## In5Ag4Au3 (Cm, monoclinic), ε_biax = -0.75% in the (010) plane
r2SCAN results
electronic density of states near the Fermi level (within about 0.4 eV): 0.277 states/eV per atom
avg. in-plane stress (+ = tension): -1.130 GPa

## pre-perovskite TiPbO3 (I4/m, tetragonal)
SevenNet-l3i5 (machine-learned potential) results
volume: 15.4 A^3/atom
experimental value: volume 14.65 Å³/atom (293 K, diffraction)

## ZrSiS (P4/nmm, tetragonal), under uniaxial strain of -0.8% in the [100] direction
PBE results
lowest q = 0 optical phonon frequency ν_opt (minus sign if imaginary): 127.7 1/cm

## D022 Al3Ti
PBE results
elastic stiffness c13: 45.87 GPa
elastic stiffness c33: 214.8 GPa
elastic stiffness c44: 91.74 GPa
polycrystalline Poisson's ratio ν (Hill average): 0.177
longitudinal acoustic velocity (polycrystalline average): 8.133 km/s
S-wave velocity of the polycrystalline material: 5.093 km/s
experimental value: C13 45.5 GPa (tetragonal, single crystal), C33 217.5 GPa (tetragonal, single crystal), C44 92 GPa (tetragonal, single crystal), Poisson's ratio 0.16 (single crystal)

## ZrHfPb2O6 (P4/mmm, tetragonal)
r2SCAN results
remark: doubtful
orientationally averaged effective hole mass (harmonic average): 0.495 m_0

## TaLaO4 (P2/c, monoclinic)
r2SCAN results
elastic Debye temperature θ_D: 397.7 K

## Al11ZnMn4 (P4mm, tetragonal)
PBE results
largest local spin magnetic moment μ_spin: 2.190 Bohr magnetons

## Ni9Al3C (P4/mmm)
MACE-MPA-0 (machine-learned potential) results
E_f: -0.37 eV/atom

## K2TaNbO6 (R3m)
HSE06@PBE results
calculated minimum direct band gap: 3.854 eV

## VCaF7 (P2_1/m, monoclinic)
PBE+U results
largest local spin magnetic moment μ_spin: 0.000 Bohr magnetons

## NbHfN2 (P4/mmm, tetragonal)
PBE results
electronic density of states near the Fermi level (within about 0.2 eV): 0.437 states/eV per atom
average electron speed at the Fermi level: 8.245 10⁵ m/s

## TiHfO4 (R-3m, rhombohedral)
PBEsol results
E_f: -3.25 eV/atom
experimental value: TiHfO4 (orthorhombic alpha-PbO2 type, disordered, Pbcn): formation enthalpy -2034 kJ/mol, or -3.513 eV/atom (powder, 298 K, oxide-melt solution calorimetry with tabulated oxide enthalpies)

## Ba2HfZrO6 (Fm-3m), on the lattice of Ba2ZrTiO6
PBEsol results
lowest q = 0 optical phonon frequency ν_opt (minus sign if imaginary): -78.22 1/cm

## AlInSc2N4 (P2/m, monoclinic), (010) biaxial strain, ε_∥ = -3%, ε_⊥ = 0
PET-OMAD-S (machine-learned potential) results
E_strain: 32.36 meV per atom
avg. in-plane stress (+ = tension): -17.07 GPa

## Cu3Rh (Cmmm, orthorhombic), ε_biax = -0.75% in the (001) plane
PBEsol results
remark: without LO-TO splitting
highest Γ-point phonon frequency: 285 1/cm

## NaLi2Bi3S6 (C2/m), +1.5% biaxial strain in the (010) plane
r2SCAN results
volume: 22.9 A^3/atom

## Ga4Te2SeS, freestanding sheet, biaxially strained in plane by -1.2%
PET-OMat-S (machine-learned potential) results
E_strain: 2.441 meV per atom
average in-plane stress (tensile positive): -0.994 N/m

## In2Co3Te2 (R-3m, rhombohedral), magnetic ordering: ferromagnetic
PBE results
electronic density of states near the Fermi level (within about 0.4 eV): 0.906 states/eV per atom
DOS spin polarization near E_F: -40.98 %
largest local spin magnetic moment μ_spin: 0.803 Bohr magnetons

## Sn2Pb2I7Br, freestanding sheet
PBEsol results
remark: doubtful
ionization potential (IP): 6.03 eV

## wurtzite GaN
PET-MAD-S 1.6+D3(BJ) (machine-learned potential) results
G_H: 109.9 GPa
Young's modulus E in the Hill approximation: 277.1 GPa
elastic stiffness c11: 352.9 GPa
elastic stiffness c12: 130.3 GPa
elastic stiffness c13: 95.01 GPa
elastic stiffness c33: 387.1 GPa
experimental value: shear modulus 123 GPa (isotropic average of measured elastic constants), Young's modulus 290 GPa, C11 390 GPa (wurtzite, single crystal, bulk), C12 141 GPa (wurtzite, 300 K), C13 106 GPa (wurtzite), C33 387 GPa (wurtzite, 300 K)

## Ga2Th (P6/mmm, hexagonal), (0001) biaxial strain, ε_∥ = +1.5%, ε_⊥ = 0
PET-OMat-S (machine-learned potential) results
E_strain: 6.884 meV per atom
avg. in-plane stress (+ = tension): 3.117 GPa

## rutile NiF2
PBEsol results
largest local spin magnetic moment μ_spin: 1.621 Bohr magnetons
experimental value: ordered moment 2 μB (tetragonal, for Ni, 23 K)

## Re2MoTi (Fm-3m, cubic), ε_biax = -1% in the (110) plane
PET-OMat-S (machine-learned potential) results
remark: without LO-TO splitting
highest Γ-point phonon frequency: 287 1/cm

## Hf3CN2 (Cmcm, orthorhombic)
r2SCAN+rVV10 results
remark: doubtful: it includes the strain energy of another functional's geometry
energy relative to the I4/mmm ordering: -5.398 meV per atom